Calculated properties

* β-Ga2O3 (space group C2/m), (100) surface, 17.9 Å film: RPBE electron affinity (EA) 4.8 eV [measured: electron affinity 4 eV (single crystal, (100) face, photoemission spectroscopy)]
* ordered Ge0.5Si0.5O2 (space group Cmmm, orthorhombic): GGA-PBEsol theoretical E_gap 3.0 eV
* LiSbO3 (space group R-3, rhombohedral): r²SCAN formation energy -1.9 eV per atom
* gray tin (Sn): GFN1-xTB (tight binding) atomic volume 34 Å³ per atom [measured: volume 34.19 Å³/atom (diffraction)]
* Sn2Ge2SeS2Te (space group Pm, monoclinic): LDA formation energy -0.3 eV per atom
* ZrTaN2 (space group P-6m2): PET-OMAD-S (machine-learned potential) formation energy -1.6 eV per atom
* SrHfO3 (space group P4/mbm, tetragonal): optB88-vdW (remark: doubtful: it includes the strain energy of another functional's geometry) formation energy -3.7 eV per atom [measured: SrHfO3 (monoclinic): formation enthalpy -1783.6 kJ/mol (298 K)]
* rock-salt ZrN (space group Fm-3m), Nb substituting for Zr, 1 in 16: r²SCAN (remark: doubtful) electronic DOS in a window of about ±0.4 eV centered on the Fermi energy 0.308 states/eV per atom
* Sn2CGe (space group Cm, monoclinic), substitutional Ga impurity at the Sn site (next to 1 C), substitution level 1/18: revPBE+D3(BJ) electronic DOS in a window of about ±0.4 eV centered on the Fermi energy 0.111 states/eV per atom
* VGeSn (space group Fdd2, orthorhombic), (0 1 0)-oriented surface, 4.5 Å thick layer: r²SCAN (remark: doubtful) work function 4.5 eV
* CoNi2Si6 (space group I4/mmm): MACE-MPA-0 (machine-learned potential) atomic volume 13 Å³ per atom
* HfSeTe (space group P3m1, trigonal), ultrathin sheet, 3-layer-thick film: PBE+D3(BJ) (remark: doubtful) work function 4.9 eV